CoLa₂CaSrTe₂O₁₂ (space group R3, rhombohedral) was studied in r2SCAN, where its largest local magnetic moment (spin contribution) equals 2.631 Bohr magnetons.
Within HSE06, CrHfF6 (space group I4/mmm) (spins alternating (110) planes) is found to have a largest local magnetic moment (spin contribution) of 3.760 Bohr magnetons.
Within LDA, CrNiSn (space group F-43m) (remark: not the ground state) is found to have a largest local magnetic moment (spin contribution) of 1.983 Bohr magnetons.
Within HSE06, NiK₂Cl₅ (space group I4mm, tetragonal) (at the lattice parameters of Rb₂NiCl₅) is found to have a largest local magnetic moment (spin contribution) of 0.969 Bohr magnetons.
FeInO4 (space group I41md) (on the lattice of FeAlO4) was studied in r2SCAN, where its largest local magnetic moment (spin contribution) equals 2.083 Bohr magnetons.
Within MS-PBEl, H₄NiO₂F₂ (space group C2/m, monoclinic) is found to have a largest local magnetic moment (spin contribution) of 1.750 Bohr magnetons and a median of the energy distribution of optical transitions of 14.31 eV.
Within HSE06, IrFe₄Ti (space group F4̄3m, cubic) (spin-parallel state) is found to have a largest local magnetic moment (spin contribution) of 2.930 Bohr magnetons.
MnCaBaO₄ (space group Fmm2, orthorhombic) was studied in ωB97X, where its largest local magnetic moment (spin contribution) equals 2.877 Bohr magnetons.
MnLa₂CdO₆ (space group R3̄, rhombohedral) (at the lattice parameters of MgLa₂MnO₆) was studied in B3LYP, where its largest local magnetic moment (spin contribution) equals 2.576 Bohr magnetons.
Pt₂V₂S₆TeSe (space group P1, triclinic) was studied in HSE06+D3(BJ), where its largest local magnetic moment (spin contribution) equals 1.197 Bohr magnetons.
TlErS₂ (space group R3̄m, rhombohedral) was studied in HSE06, where its largest local magnetic moment (spin contribution) equals 2.998 Bohr magnetons.
Within PBEsol, ZnMnAgAsTe₄ (space group I4̄, tetragonal) (at the lattice parameters of AgLiMnAsTe₄) is found to have a largest local magnetic moment (spin contribution) of 4.034 Bohr magnetons.
RhKF₆ (space group R3̄, rhombohedral) was studied in HSE06, where its largest local magnetic moment (spin contribution) equals 1.356 Bohr magnetons.
AlPrBaO₄ (space group Fmm2, orthorhombic) was studied in PBEsol, where its largest local magnetic moment (spin contribution) equals 1.881 Bohr magnetons.
CrUBa₂O₆ (space group P4/mmm, tetragonal) (P4/mmm-ordered, unlike-pair fraction 33%) was studied in PBEsol+U, where its largest local magnetic moment (spin contribution) equals 2.581 Bohr magnetons.
Within revPBE0, Ag2FeCuP2O8 (space group P-4) (remark: doubtful: it relaxed to a cell whose proportions differ from the given one's by over 8%) is found to have a largest local magnetic moment (spin contribution) of 3.555 Bohr magnetons.
Within PBEsol+SOC, scheelite-type SmAsO₄ (ε_biax = +1.6% in the (001) plane) is found to have a largest local magnetic moment (spin contribution) of 4.930 Bohr magnetons and a largest orbital moment magnitude on any atom of 2.080 Bohr magnetons.
AlTi₃Mn₂S₈ (space group R3̄m, rhombohedral) was studied in HISS, where its largest local magnetic moment (spin contribution) equals 4.489 Bohr magnetons.
FeKO₆Br (space group P312, trigonal) (pressure: 5 GPa) was studied in B1WC, where its largest local magnetic moment (spin contribution) equals 1.776 Bohr magnetons.
Within HSE06, BaAu2VSe4 (space group I222) (spins alternating (001) planes) is found to have a largest local magnetic moment (spin contribution) of 1.149 Bohr magnetons.
Tb₂O₂Te (space group I4/mmm, tetragonal) was studied in LDA, where its largest local magnetic moment (spin contribution) equals 5.848 Bohr magnetons.
Within PBEsol, ZnMnAsO (space group P4/nmm) (spins 90° spiral) is found to have a largest local magnetic moment (spin contribution) of 3.731 Bohr magnetons and an energy relative to the solution from a ferromagnetic initial guess of 4.078 meV per Mn atom.
FeMnO₂F₂ (space group Pmc2₁, orthorhombic) was studied in r2SCAN, where its largest local magnetic moment (spin contribution) equals 4.070 Bohr magnetons.
Within N12, BaMoPO6 (space group P312) is found to have a largest local magnetic moment (spin contribution) of 0.770 Bohr magnetons.
Within HISS, GaFeInF₆ (space group C2, monoclinic) (spin-parallel state) is found to have a largest local magnetic moment (spin contribution) of 3.504 Bohr magnetons.
Fe (space group Fm3̄m, cubic) (ε = +1.5% along [111], all other strain components zero) was studied in PBEsol+SOC (remark: doubtful), where its largest local magnetic moment (spin contribution) equals 0.450 Bohr magnetons. Measurements on unstrained Fe (γ (fcc), Fm-3m) find an ordered moment of 0.7 μB (for Fe, approximate, metastable γ-Fe at low temperature).
Within r2SCAN, V₂ZnMgO₆ (space group Amm2, orthorhombic) (spin-parallel state) is found to have a largest local magnetic moment (spin contribution) of 1.036 Bohr magnetons.
Within HSE06, double perovskite RuLuBa₂O₆ (initialized in the R3̄ phase) (remark: not the ground state) is found to have a largest local magnetic moment (spin contribution) of 2.141 Bohr magnetons and a ΔE relative to Fm3̄m of 0.00 meV atom⁻¹. In experiments on RuLuBa2O6 (Fm-3m), the ordered moment is 2.43 μB (for Ru, with the magnetic form factor of Zr⁺, at 5 K, by neutron diffraction, on a powder).
Within LDA, α-TiCl₃ is found to have a largest local magnetic moment (spin contribution) of 1.015 Bohr magnetons.
Within HSE06, RuLaBa₂O₆ (space group R3̄, rhombohedral) (uniaxial strain ∥ [11̄00]: -0.8%) is found to have a largest local magnetic moment (spin contribution) of 2.195 Bohr magnetons, an E_strain of -0.081 meV atom⁻¹ and an axial stress under uniaxial loading (tensile positive) of -0.083 GPa. Experiment gives unstrained RuLaBa2O6 (P-1) an ordered moment of 1.96 μB (powder, for Ru, neutron diffraction).
Within HISS, VTe₂ (space group P3̄m1, trigonal) is found to have a largest local magnetic moment (spin contribution) of 2.000 Bohr magnetons.
Within PBEsol, SnCoAg₂S₄ (space group I4̄, tetragonal) (ε_biax = -0.5% in the (001) plane) is found to have a largest local magnetic moment (spin contribution) of 1.898 Bohr magnetons, an E_strain of 0.190 meV atom⁻¹ and an average in-plane stress (σ_xx + σ_yy)/2 (tensile > 0) of -0.286 GPa.